DFT-PBEsol gives a Ti-for-Ca substitution in CaPd5 [No. 191] (+1.6% biaxial strain in the (0001) plane, 1/6 doping) (remark: doubtful) a substitution energy of 1.7 eV.

DFT (LDA) gives a neutral Si antisite on the Ti site in TiSiN2O [No. 1] (30-atom simulation cell, with respect to the elemental phases) a defect formation enthalpy ΔH_f of 0.4 eV.

RPBE gives the (100) β-gallium oxide surface [No. 12] (t_film = 12.1 Å) a CBM depth below vacuum of 4.8 eV. Experimentally, it has an electron affinity of 4 eV (single crystal, (100) face, photoemission spectroscopy).

PBE+rVV10L gives VTaC2 [No. 166] a density of states N(E) averaged over approximately E_F ± 0.4 eV of 0.418 states/eV per atom.

DFT-PBE gives a sheet of MoTe2 [P21/m] (2 layers) a density of states N(E) averaged over approximately E_F ± 0.2 eV of 0.306 states/eV per atom.

SCAN gives TaVO5 [No. 62] (remark: doubtful: it includes the strain energy of another functional's geometry) a formation energy of -2.8 eV atom⁻¹.

DFT (LDA) predicts that the (11-20) TiNbC2 surface [No. 166] (t_film = 4.6 Å) has a density of states N(E) averaged over approximately E_F ± 0.2 eV of 0.545 states/eV per atom.

DFT (LDA) predicts that yttrium orthoaluminate [No. 148] (remark: doubtful: it includes the strain energy of another functional's geometry) has a formation energy of -3.6 eV atom⁻¹. When YAlO3 (perovskite, Pnma) is measured, the formation enthalpy is -1813.4 kJ/mol (298 K).